Simulation summary

formula & symmetry & case & method & remark & result & expt. \\
\hline
InGaBP$_{3}$ & Cm, #8 & - & PET-MAD-S 1.6 (machine-learned potential) & without LO-TO splitting & top zone-centre optical mode 670 cm⁻¹ & - \\
CaAuAs & P6$_{3}$mc, #186 & - & DFT-PBEsol & - & lowest Γ-point phonon frequency excluding acoustic modes (imaginary reported as negative) 49.98 cm⁻¹ & - \\
Ni$_{3}$Sb & I4/mmm, #139 & - & DFT-PBEsol & - & average volume per atom 12.4 A^3/atom & Ni3Sb (Pmmn): volume 13.02 Å³/atom (diffraction) \\
MgZnCd$_{2}$S$_{2}$Se$_{2}$ & Pm, #6 & - & DFT-HSE06 & - & average volume per atom 25.0 A^3/atom & - \\
Sc2AsO2 & I4/mmm & - & DFT-r2SCAN & - & elastic constant C$_{33}$ 172.7 GPa; elastic constant C$_{44}$ 5.67 GPa; Poisson's ratio (Voigt–Reuss–Hill average) 0.368 & - \\
MgCdS2 & R3m & -0.5% uniaxial strain along [0001] & GW (G₀W₀@HSE06) & - & calculated minimum direct energy gap 3.564 eV & - \\
Gd$_{3}$ScC & Pm$\bar{3}$m, #221 & - & optB86b-vdW+U & - & average DOS within approximately ±0.2 eV of the Fermi level 1.234 states/eV per atom; spin polarisation near the Fermi level 18.83 %; largest local magnetic moment (spin contribution) 7.031 Bohr magnetons & - \\
ZnAg & P4/nmm & - & vdW-DF3-opt1 & doubtful & mean Fermi speed 11.46 10⁵ m/s & - \\